Calculations on AlGaMgO4 in Imma ((001)-plane biaxial strain: -1%) with PBE yield a lattice constant a of 5.774 Å, a lattice constant b of 5.853 Å, a lattice constant c of 8.428 Å, a density of 4.314 g/cm³, a mean distance to the nearest neighbour of 1.955 Å and a shortest distance from Al to its first shell of neighbours of 1.943 Å. Calculations on F12FeK4Ni3 in Cmmm with PBE+U yield a lattice constant a of 8.218 Å, a lattice constant b of 16.29 Å and a lattice constant c of 4.112 Å. Calculations on AlInSb2 in P-4m2 (pressurized to 8 GPa) with r2SCAN yield a lattice constant a of 4.323 Å, a lattice constant c of 6.101 Å, a density of 5.611 g/cm³, a mean distance to the nearest neighbour of 2.616 Å, a shortest distance from In to its first shell of neighbours of 2.710 Å and a longest distance from In to its first shell of neighbours of 2.710 Å. Calculations on Ga4PSb3 in P-43m with PBEsol yield a lattice constant a of 5.942 Å, a density of 5.345 g/cm³ and a mean distance to the nearest neighbour of 2.502 Å. With PBE, we obtain for N4O6Ti5Zr in Cm ((001)-plane biaxial strain: +0.5%) a lattice constant a of 10.07 Å, a lattice constant b of 3.906 Å, a lattice constant c of 9.951 Å, a density of 4.094 g/cm³, a mean distance to the nearest neighbour of 1.978 Å and a shortest distance from Zr to its first shell of neighbours of 2.018 Å. With PBE+D3(BJ), we obtain for BiSbTe2 in P3m1 ((0001)-plane biaxial strain: -1.2%) a lattice constant a of 4.311 Å, a lattice constant c of 23.91 Å, a density of 7.587 g/cm³, a mean distance to the nearest neighbour of 3.047 Å, a shortest distance from Te to its first shell of neighbours of 3.003 Å and a longest distance from Te to its first shell of neighbours of 3.410 Å. With PBE, we obtain for AgBiK2 in Cmcm (uniaxially strained by -0.75% along [100]) a lattice constant a of 10.71 Å, a lattice constant b of 8.489 Å, a lattice constant c of 6.478 Å, a density of 4.457 g/cm³, a mean distance to the nearest neighbour of 3.227 Å and a shortest distance from Bi to its first shell of neighbours of 2.821 Å. With PBEsol, we obtain for Zr4CP4 in I4/mmm (+0.75% biaxial strain in the (001) plane) a lattice constant a of 4.620 Å, a lattice constant c of 19.99 Å, a density of 3.898 g/cm³, a mean distance to the nearest neighbour of 2.445 Å, a shortest distance from Zr to its first shell of neighbours of 2.310 Å and a longest distance from Zr to its first shell of neighbours of 2.527 Å. Calculations on Fe2HfMoSb2 in R3m ((0001)-plane biaxial strain: +0.5%) with PBEsol yield a lattice constant a of 4.208 Å, a lattice constant c of 20.25 Å, a density of 10.10 g/cm³, a mean distance to the nearest neighbour of 2.478 Å, a shortest distance from Hf to its first shell of neighbours of 2.616 Å and a longest distance from Hf to its first shell of neighbours of 2.976 Å. Experiment gives CuGaS2 (gallite, I-42d) a density of 4.2 g/cm³. Calculations on CuGaS2 in R-3m with r2SCAN yield a lattice constant a of 3.527 Å, a lattice constant c of 17.40 Å, a density of 5.248 g/cm³, a mean distance to the nearest neighbour of 2.494 Å, a shortest distance from Ga to its first shell of neighbours of 2.488 Å and a longest distance from Ga to its first shell of neighbours of 2.488 Å. With PBE, we obtain for Li2Ba3Ni2Sn8 in C2/m a lattice constant a of 17.86 Å, a lattice constant b of 6.873 Å, a lattice constant c of 6.546 Å and a β of the conventional cell of 98.00 °. In experiments on S2Sn (P-3m1), a = 3.646, c = 5.893 Å (trigonal layered, single crystal, single-crystal XRD) and the density is 4.6 g/cm³. With PBE+D3(BJ), we obtain for 2H-S2Sn a lattice constant a of 3.669 Å, a lattice constant c of 5.806 Å, a density of 4.484 g/cm³, a mean distance to the nearest neighbour of 2.583 Å, a shortest distance from Sn to its first shell of neighbours of 2.583 Å and a longest distance from Sn to its first shell of neighbours of 2.583 Å. Calculations on Co2P2ReW in Pmn2_1 with PBE yield a lattice constant a of 3.787 Å, a lattice constant b of 5.711 Å, a lattice constant c of 6.704 Å, a density of 12.60 g/cm³ and a mean distance to the nearest neighbour of 2.230 Å. With PBEsol, we obtain for C5GeSi4 in I-4m2 (uniaxially strained by -2.4% along [110]) a lattice constant a of 3.084 Å, a lattice constant c of 22.12 Å, a density of 3.869 g/cm³, a mean distance to the nearest neighbour of 1.890 Å, a shortest distance from Si to its first shell of neighbours of 1.879 Å and a longest distance from Si to its first shell of neighbours of 1.888 Å. Calculations on Ca2Ge3H2Zn in Pm with PBE yield a lattice constant a of 4.774 Å, a lattice constant b of 4.162 Å, a lattice constant c of 7.196 Å, a density of 4.245 g/cm³, a mean distance to the nearest neighbour of 2.074 Å and a β of the conventional cell of 90.24 °. With PBE, we obtain for GeO8Si3 in C2 ((001)-plane biaxial strain: -0.5%) a lattice constant a of 7.170 Å, a lattice constant b of 7.167 Å, a lattice constant c of 7.104 Å, a density of 2.592 g/cm³, a mean distance to the nearest neighbour of 1.639 Å and a shortest distance from Ge to its first shell of neighbours of 1.753 Å. Measurements on NaO5V2 (Pmmn) find a = 3.611 Å (X-ray diffraction, on the paper's own axes). Measurements on NaO5V2 (α', Pmn21) find a density of 3.42 g/cm³ (directly measured density). Calculations on alpha′-NaO5V2 with PBEsol yield a lattice constant a of 3.578 Å, a lattice constant b of 11.26 Å, a lattice constant c of 4.871 Å, a density of 3.467 g/cm³ and a mean distance to the nearest neighbour of 1.814 Å. Calculations on Mn7HgO12 in R-3 with PBE+U yield a lattice constant a of 10.66 Å and a lattice constant c of 6.479 Å. Experiment gives HgLi (Pm-3m) a = 3.29 Å (CsCl type, 298 K). Calculations on CsCl-type HgLi with PBE yield a lattice constant a of 3.334 Å, a density of 9.296 g/cm³ and a mean distance to the nearest neighbour of 2.888 Å. Calculations on a 2D slab of Cl4PbSn with PBE yield a lattice constant a of 4.338 Å, a lattice constant b of 7.511 Å, a mean distance to the nearest neighbour of 2.900 Å, a height between the outermost atoms of 2.999 Å, a shortest distance from Sn to its first shell of neighbours of 2.891 Å and a longest distance from Sn to its first shell of neighbours of 2.898 Å. Calculations on Ge2N4Si in Pm (uniaxially strained by +1% along [010]) with LDA yield a lattice constant a of 7.836 Å, a lattice constant b of 3.038 Å, a lattice constant c of 7.847 Å, a density of 4.700 g/cm³, a mean distance to the nearest neighbour of 1.778 Å and a shortest distance from N to its first shell of neighbours of 1.731 Å. With PBE, we obtain for BiBrHg2 in R-3m (pressurized to 2 GPa) a lattice constant a of 4.307 Å, a density of 9.731 g/cm³, a mean distance to the nearest neighbour of 3.058 Å, a shortest distance from Hg to its first shell of neighbours of 3.025 Å, a longest distance from Hg to its first shell of neighbours of 3.155 Å and a change in volume of -5.927 %. Calculations on F8HoLiMn2 in I422 with PBE+U yield a lattice constant a of 5.273 Å and a lattice constant c of 10.56 Å. Calculations on Cd2CuSe4Sn in C2/m (pressurized to 12 GPa) with PBE yield a lattice constant a of 12.80 Å, a lattice constant b of 3.819 Å, a lattice constant c of 6.523 Å, a density of 7.642 g/cm³, a mean distance to the nearest neighbour of 2.626 Å and a mean distance from the Cu site to its 6 nearest neighbours of 2.564 Å.